DFT results

[PBE] GeSi₂O₆ (#5), (001) biaxial strain, ε = +2.4%: conduction-band effective mass = 0.55 m0
[PBE] Fe3Co2Mn (P4/mmm): net spin moment = 2.05 μ_B/atom
[PBE] SiO₂ (silicon(IV) oxide) (#180), under uniaxial strain of +0.5% in the [0001] direction: volume per atom = 14.0 Å^3/atom; vs experimental value: unstrained SiO2 (P6222): volume 13.23 Å³/atom (diffraction)
[HSEsol] Sb₂Te₂S, 2D slab: ionization potential (IP) = 5.38 eV
[PBE] orthorhombic lanthanum scandium oxide, (001) biaxial strain, ε = +2%: computed bandgap energy = 3.99 eV; vs experimental value: unstrained LaScO3 (Pnma): band gap 6.0 eV (onset of optical conductivity)
[PBE] Co₂Pt₂GeSi₃ (#6): electronic DOS in a window of about ±0.2 eV centered on the Fermi energy = 0.229 states/eV per atom
[HSE06+D4] Bi₂Te₃ (dibismuth tritelluride), 2D slab: computed smallest direct gap = 1.804 eV
[PW91] RhAl₅ (#38), under uniaxial strain of +1.5% in the [010] direction: electronic DOS in a window of about ±0.2 eV centered on the Fermi energy = 0.385 states/eV per atom
[LDA] LiAuMoCl₆ (#146): net spin moment = 0.22 μ_B/atom
[r2SCAN+D3(BJ)] ordered Hf₀.₈Zr₀.₂Se₂ (#164), (0001) biaxial strain, ε = -0.8%: strain energy per atom = 1.606 meV/atom, average in-plane normal stress (+ tensile, − compressive) = -1.216 GPa
[r2SCAN] LiPdGa₂ (#225) (remark: without LO-TO splitting): ω_max(Γ) = 354 cm^-1
[PET-MAD-S 1.6 (machine-learned potential)] MgGeN₂ (magnesium germanium nitride) (#156), +1% (0001) biaxial strain, out-of-plane dimension fixed: softest optical mode frequency at q = 0 (negative if unstable) = 174.6 cm^-1
[HSE06] MgO (magnesium monoxide) (#136): computed bandgap energy = 5.12 eV; vs experimental value: MgO (Fm-3m): band gap 7.7 eV (direct, optical)
[rigid-ion Morse (force field)] BaSrZr₂O₆ (#123), (001) biaxial strain, ε = -1.5%: volume per atom = 14.2 Å^3/atom
[LDA] Ti₂AlC MAX phase: electronic DOS in a window of about ±0.2 eV centered on the Fermi energy = 0.346 states/eV per atom
[PBEsol] AuInCo₄Se₈ (#216): mass density = 7.357 g/cc, avg. NN distance r_NN = 2.391 Å, unit cell dimension a = 10.21 Å, mean bond length between the Co site and its 6 nearest neighbours = 2.372 Å
[RPBE] Fe₃Co₂Cu₇ (#115), lattice fixed to that of Fe₃Co₂Ni₇: net spin moment = 0.95 μ_B/atom
[PBE+U] ScFe2O4 (I41/a): unit cell dimension a = 5.539 Å, lattice parameter c = 9.896 Å
[HSE06@PBE] WMo2S6, sheet: conduction band minimum below the vacuum level = 3.59 eV
[LDA] W₂Nb₂SSe₇ (#156) (remark: doubtful): electronic DOS in a window of about ±0.4 eV centered on the Fermi energy = 0.386 states/eV per atom
[r2SCAN+rVV10] PbSnSbBi (#160), at 1.5 GPa: electronic DOS in a window of about ±0.2 eV centered on the Fermi energy = 0.544 states/eV per atom
[PBE] Bi3TiAl2O9 (P4/mmm), at 12 GPa: electronic DOS in a window of about ±0.4 eV centered on the Fermi energy = 0.182 states/eV per atom
[PBEsol] CoRh₄Al₅ (#83), at 10 GPa: electronic DOS in a window of about ±0.2 eV centered on the Fermi energy = 0.275 states/eV per atom
[WC] rutile tin(IV) oxide (#136) (remark: doubtful: it includes the strain energy of another functional's geometry): formation energy from the elements = -1.69 eV/atom; vs experimental value: formation enthalpy -580.7 kJ/mol, or -2.006 eV/atom (tetragonal, 298 K)
[LDA] wurtzite beryllium selenide (#186): computed bandgap energy = 3.10 eV; vs experimental value: BeSe (adamantine, F-43m): band gap 4.3 eV (300 K)
[PBE] Ag₂Cu₇Sn₂Bi (#156): mass density = 9.354 g/cc, avg. NN distance r_NN = 2.689 Å, unit cell dimension a = 4.511 Å, lattice parameter c = 11.15 Å, mean bond length between the Bi site and its 14 nearest neighbours = 2.999 Å
[PBEsol] cadmium silicon diphosphide chalcopyrite: mass density = 4.020 g/cc, avg. NN distance r_NN = 2.325 Å, unit cell dimension a = 5.644 Å, lattice parameter c = 10.50 Å, mean bond length between the P site and its 4 nearest neighbours = 2.396 Å; vs experimental value: density 4 g/cm³ (chalcopyrite), a = 5.68, c = 10.44 Å
[optB88-vdW] AuCuSn₂ (#164): electronic DOS in a window of about ±0.2 eV centered on the Fermi energy = 0.341 states/eV per atom, Fermi velocity averaged over the Fermi surface = 11.12 10⁵ m/s, Voigt–Reuss–Hill shear modulus = 24.27 GPa, VRH-averaged elastic modulus E = 65.60 GPa, C11 = 94.00 GPa, C12 = 63.73 GPa
[PBE+rVV10L] Al₅InGa₂Sb₂As₆ (#6): volume per atom = 25.5 Å^3/atom
[EAM (force field)] Ag (Fm-3m): speed of sound (longitudinal, polycrystalline) = 3.707 km/s, v_t (polycrystal) = 1.689 km/s, elastic-constant Debye temperature T_D = 220.0 K; vs experimental value: longitudinal speed of sound 3.65 km/s (isotropic), transverse speed of sound 1600 m/s, Debye temperature 215 K (representative value)
[r2SCAN] Nb2TiVSi4 (Pmm2), -1.2% uniaxial strain along [100]: computed bandgap energy = 0.00 eV
[SevenNet-0 (machine-learned potential)] HfCrTiN₃ (#44): Voigt–Reuss–Hill shear modulus = 84.39 GPa, VRH-averaged elastic modulus E = 228.6 GPa, Poisson's ratio (Voigt–Reuss–Hill average) = 0.354, speed of sound (longitudinal, polycrystalline) = 6.560 km/s, v_t (polycrystal) = 3.117 km/s, elastic-constant Debye temperature T_D = 481.2 K